formula	space group	case	functional	remark	result	experiment
SnCdS2	R-3m	on the lattice of PbCdS2	DFT (PBEsol)	doubtful	mean high-frequency relative permittivity 15.93; orientationally averaged refractive index in the long-wavelength limit 3.992	-
rock-salt potassium bromide	-	-	DFT (PBEsol)	-	mean high-frequency relative permittivity 2.629; orientationally averaged refractive index in the long-wavelength limit 1.621; refractive index difference n_e − n_o 0.000	electronic permittivity = 2.33 (rock-salt, square of optical refractive index), refractive index = 1.5599 (at 589.3 nm, 293 K)
Ga2AlPAs2	I-4m2	-	DFT (PBEsol)	doubtful	mean high-frequency relative permittivity 11.37; orientationally averaged refractive index in the long-wavelength limit 3.372	-
PtS4Zr	P2/m	+1% [001] uniaxial strain	PBE+D3(BJ)	doubtful	mean high-frequency relative permittivity 13.81; orientationally averaged refractive index in the long-wavelength limit 3.717	-
HfO8Zr3	P-42m	-2% equibiaxial strain in (110)	DFT (PBEsol)	-	mean high-frequency relative permittivity 5.542; orientationally averaged refractive index in the long-wavelength limit 2.354	-
wurtzite lithium bromide	-	-	DFT-LDA	-	mean high-frequency relative permittivity 2.865; orientationally averaged refractive index in the long-wavelength limit 1.693; refractive index difference n_e − n_o 0.013	LiBr (Fm-3m): refractive index = 1.784 (at 589.3 nm); LiBr (phase not stated): electronic permittivity = 3.17 (4 K)
h-scandium(III) nitride	P63/mmc	-	PW91	doubtful	mean high-frequency relative permittivity 8.175; orientationally averaged refractive index in the long-wavelength limit 2.859	ScN (Fm-3m): electronic permittivity = 8.3 (film, spectroscopic ellipsometry), refractive index = 2.46
In2AlP2As	P3m1	at 0.5 GPa	DFT (PBE)	doubtful	mean high-frequency relative permittivity 10.99; orientationally averaged refractive index in the long-wavelength limit 3.315	-
BrLaS4Sc2	P4/mmm	-	DFT (PBE)	doubtful	mean high-frequency relative permittivity 6.036; orientationally averaged refractive index in the long-wavelength limit 2.457	-
strontium dichloride (SrCl2)	P42/mnm	-	DFT (PBEsol)	-	mean high-frequency relative permittivity 2.647; orientationally averaged refractive index in the long-wavelength limit 1.627; refractive index difference n_e − n_o 0.034	SrCl2 (Fm-3m): refractive index = 1.65 (at 589 nm); SrCl2 (fluorite, Fm-3m): electronic permittivity = 2.7 (80 K)
CdMgO4Zn2	Amm2	-	DFT (PBE)	doubtful	mean high-frequency relative permittivity 5.022; orientationally averaged refractive index in the long-wavelength limit 2.241	-
HfSiO4	F-43m	at 1.5 GPa	DFT (PBEsol)	-	mean high-frequency relative permittivity 2.240	HfSiO4 (phase not stated) at ambient pressure: electronic permittivity = 3.8
MoTe4W	Cm	external pressure of 3 GPa	PBE+D3(BJ)	doubtful	mean high-frequency relative permittivity 19.01; orientationally averaged refractive index in the long-wavelength limit 4.361	-
Al5InP6	Pmm2	-	DFT (PBEsol)	doubtful	mean high-frequency relative permittivity 8.692; orientationally averaged refractive index in the long-wavelength limit 2.948	-
tetragonal potassium metaniobate	-	-0.8% equibiaxial strain in (001)	DFT (PBE)	-	mean high-frequency relative permittivity 5.208; orientationally averaged refractive index in the long-wavelength limit 2.282; refractive index difference n_e − n_o -0.345	unstrained KNbO3 (Amm2): electronic permittivity = 4.69, refractive index = 2.33 (at 633 nm); unstrained KNbO3 (orthorhombic, Amm2): size of the birefringence = 0.1789 (single crystal, at 532 nm)
Al2As2GaP	P3m1	-	DFT (PBE)	doubtful	mean high-frequency relative permittivity 10.26; orientationally averaged refractive index in the long-wavelength limit 3.202	-
Al3As2Sb	Imm2	-	DFT (PBEsol)	doubtful	mean high-frequency relative permittivity 10.59	-
InN2Sc	P3m1	(0001)-plane biaxial strain: +3.6%, cell clamped out of plane	DFT (PBE)	doubtful	mean high-frequency relative permittivity 7.454; orientationally averaged refractive index in the long-wavelength limit 2.730	-
La2MgS4	Fd-3m	external pressure of 3 GPa	DFT (PBEsol)	-	mean high-frequency relative permittivity 5.670; orientationally averaged refractive index in the long-wavelength limit 2.381; refractive index difference n_e − n_o 0.000	-
HfZrS4	P-3m1	+4.5% biaxial strain in the (0001) plane, other dimensions held	PBE+D3(BJ)	doubtful	mean high-frequency relative permittivity 8.365; orientationally averaged refractive index in the long-wavelength limit 2.892	-
molybdenum sulfoselenide (MoSeS)	P-3m1	+3.6% equibiaxial strain in (0001)	PBE+D3(BJ)	doubtful	mean high-frequency relative permittivity 14.32; orientationally averaged refractive index in the long-wavelength limit 3.784	-
BaSrHf2O6	Imm2	at 10 GPa	DFT (PBEsol)	-	mean high-frequency relative permittivity 4.656; orientationally averaged refractive index in the long-wavelength limit 2.158	-
cubic barium zirconium oxide	-	+1% [111] uniaxial strain	DFT (PBE)	-	mean high-frequency relative permittivity 4.880	unstrained BaZrO3 (Pm-3m): electronic permittivity = 4
SeTe3Zn4	P3m1	-	DFT (PBE)	doubtful	mean high-frequency relative permittivity 8.772; orientationally averaged refractive index in the long-wavelength limit 2.962	-
I4SbTl	Cmmm	-	DFT (PBEsol)	doubtful	mean high-frequency relative permittivity 7.792	-
CsCuO2	Cmcm	-0.75% equibiaxial strain in (001)	DFT (PBEsol)	doubtful	mean high-frequency relative permittivity 4.099; orientationally averaged refractive index in the long-wavelength limit 2.025	-
AlInN3Y	P-3m1	P-3m1 ordering, 33% unlike pairs	DFT (PBE)	-	mean high-frequency relative permittivity 8.465; orientationally averaged refractive index in the long-wavelength limit 2.909	-
Br4CdHg	P-4m2	-1% equibiaxial strain in (001)	PBE+D3(BJ)	-	mean high-frequency relative permittivity 4.296; orientationally averaged refractive index in the long-wavelength limit 2.073	-
α-LiAlO2	R-3m	-2.4% biaxial strain in the (0001) plane	DFT-LDA	-	mean high-frequency relative permittivity 3.083; orientationally averaged refractive index in the long-wavelength limit 1.756; refractive index difference n_e − n_o -0.034	unstrained LiAlO2 (orthorhombic, Pna21): refractive index = 1.604 (at 589 nm, least principal value)
cubic aluminium antimonide	-	-3% [001] uniaxial strain	r2SCAN meta-GGA	-	mean high-frequency relative permittivity 10.13	unstrained AlSb (cubic, F-43m): electronic permittivity = 10.24
zinc-blende germanium carbide	-	+2% equibiaxial strain in (001)	DFT (PBEsol)	-	mean high-frequency relative permittivity 8.166; orientationally averaged refractive index in the long-wavelength limit 2.857; refractive index difference n_e − n_o -0.052	-
C2SiZr	P63mc	(0001)-plane biaxial strain: +3%, cell clamped out of plane	DFT (PBEsol)	doubtful	mean high-frequency relative permittivity 13.74; orientationally averaged refractive index in the long-wavelength limit 3.707	-